## GeSi5 (P-3m1), -2% uniaxial strain along [0001]
HSE06@PBE results
calculated electronic band gap: 0.87 eV

## ordered HfSi0.5Ge0.5 (Fm-3m), at 12 GPa
SCAN results
calculated electronic band gap: 0.00 eV

## Cd5HgSTe5 (Pmm2)
DFT-HSE06 results
calculated electronic band gap: 1.10 eV

## 3R-InSe, +1.2% biaxial strain in the (10-10) plane
HSE06+D3 results
calculated electronic band gap: 1.23 eV
observed: unstrained InSe (R3m): band gap 1.26 eV (300 K, Photoluminescence)

## ordered InAs0.5Sb0.5 (P-4m2)
MS1 results
calculated electronic band gap: 0.00 eV
observed: InAs0.5Sb0.5 (alloy, zinc blende, F-43m): band gap 0.11 eV (film, 5 K, magneto-infrared transmission)

## Fe2Ga2O5 (P-3m1), spins alternating (11-20) planes
rVV10 results
calculated electronic band gap: 0.00 eV

## Cd4ZnHgSe5Te (Cm), -3% uniaxial strain along [001]
DFT-HSE06 results
calculated electronic band gap: 1.07 eV

## CoPt3Ni2Si3 (Imm2), +0.5% uniaxial strain along [001]
HISS results
calculated electronic band gap: 0.00 eV

## ordered PbS0.5Te0.5 (R-3m)
HSEsol results
calculated electronic band gap: 0.93 eV

## Ni12Si7Zr2 (P-3), -2.4% biaxial strain in the (11-20) plane
HSEsol results
calculated electronic band gap: 0.00 eV

## C11H15CuCl2N2O2 (P1)
HSE06+D3(BJ) results
calculated electronic band gap: 1.50 eV

## AsGeLa4Te2 (P2/m), +1% biaxial strain in the (010) plane, other dimensions held
DFT-r2SCAN results
calculated electronic band gap: 0.00 eV

## C12H4N2O2 (P-1)
HSE06+D3 results
calculated electronic band gap: 1.17 eV

## Co2GaIr2Mn2Si (P-4m2), +1.5% biaxial strain in the (001) plane, other dimensions held
DFT-HSE06 results
calculated electronic band gap: 0.00 eV

## CaF5Ti (C2/m), on the lattice of CaCrF5
DFT-HSE06 results
calculated electronic band gap: 3.28 eV

## K2TeCl4I2 (I4/mmm)
DFT-HSE06 results
calculated electronic band gap: 2.24 eV

## BrCl3Sn (Pmn2_1), at 2 GPa
HSE06+D3 results
calculated electronic band gap: 4.10 eV

## Ca2MoO5 (C2), -2.25% biaxial strain in the (001) plane
DFT-HSE06 results
calculated electronic band gap: 4.55 eV

## ε-MoO3, +1.5% uniaxial strain along [100]
DFT-HSE06 results
calculated electronic band gap: 3.53 eV
observed: unstrained MoO3 (orthorhombic, Pnma): band gap 3.03 eV (powder, UV-vis diffuse reflectance)

## ordered Sn1.5Ge3.5Pb (Cm)
DFT-r2SCAN results
calculated electronic band gap: 0.00 eV

## CuPtRh6 (C2/m)
DFT-HSE06 results
calculated electronic band gap: 0.00 eV

## TiV5W2 (I4/mmm)
r2SCAN+rVV10 results
calculated electronic band gap: 0.00 eV

## ordered In0.6Al0.4As0.6Sb0.4 (Imm2)
DFT-HSE06 results
calculated electronic band gap: 0.82 eV

## Ba3ZnSe4 (R-3c), +1.6% uniaxial strain along [0001]
B1WC results
calculated electronic band gap: 2.67 eV